First-principles data

| formula | symmetry | system | theory | remark | result | experimental value |
|---|---|---|---|---|---|---|
| orthorhombic LaNi2As2 | Cmme | Cr incorporated on the Ni sublattice (CrNi) (4-fold site), 1 in 12 | PBEsol | - | substitutional energy 1.2 eV | - |
| orthorhombic Ti | Cmcm | - | PBE | - | DOS near EF (about ±0.4 eV) 1.257 states/eV per atom; unscreened plasma energy averaged over polarisation directions 3.841 eV; direction-averaged resistivity scaling figure of merit (ρ0λ) 11.54 10⁻¹⁶ Ω m² | Ti (P63/mmc): plasma energy 2.52 eV (Drude fit by eye to infrared optical constants) |
| monoclinic In3AlAs4 | Cm | (010) slab, 10.5 Å film | PBEsol | doubtful: it includes the strain energy of another functional's geometry | γ_surf 0.6 J m-2 | - |
| monoclinic MgCd3O4 | Cm | (010) slab, 5.3 Å film | LDA | - | CBM depth below vacuum 4.9 eV | - |
| Cu2InAlSe4 | P-3m1 | (11-20) surface, 7.9 Å film | PBE | - | average nearest-neighbour interatomic distance 2.375 Å; film thickness measured between the outermost atomic centers 8.087 Å; minimum interatomic distance 2.301 Å | - |
| AgCu3As4S4 | Pm | - | BLYP | - | DOS near EF (about ±0.4 eV) 0.072 states/eV per atom | - |
| galena (PbS) | Fm-3m | (001) surface, 6.0 Å film | AM05 | - | VBM depth below vacuum 4.4 eV | PbS (Fm-3m): ionisation energy 5 eV (photoemission threshold) |
| orthorhombic W2Se3Te | Pmn2_1 | isolated sheet, 1 layer | r2SCAN | doubtful | CBM depth below vacuum 3.3 eV | - |
| trigonal ScAgSn | P31m | neutral vacant Sn site (VSn) (next to 6 Ag and 3 Sc), 27-atom cell | r2SCAN | - | DOS near EF (about ±0.4 eV) 0.333 states/eV per atom | - |
| rhombohedral GeBiSbTe4 | R3m | isolated sheet, 1 layer | rev-vdW-DF2 | - | ΔEf -0.1 eV per atom | - |
| orthorhombic Ni3Fe | Cmmm | Cu incorporated on the Ni sublattice (CuNi) (next to 2 Fe and 10 Ni), 4.17% Cu | PBEsol | - | lattice parameter a 4.929 Å; lattice parameter b 6.995 Å; length of lattice vector c 2.468 Å; mean dopant-site bond length (CN = 12) 2.483 Å; relative change in mean atomic volume 0.378 % | - |
| monoclinic Ge2SSe | P2_1/m | isolated sheet, 2 layers | r2SCAN | - | VBM depth below vacuum 4.9 eV | Ge2SSe (alloy, Pnma): ionisation energy 5.6 eV (XPS) |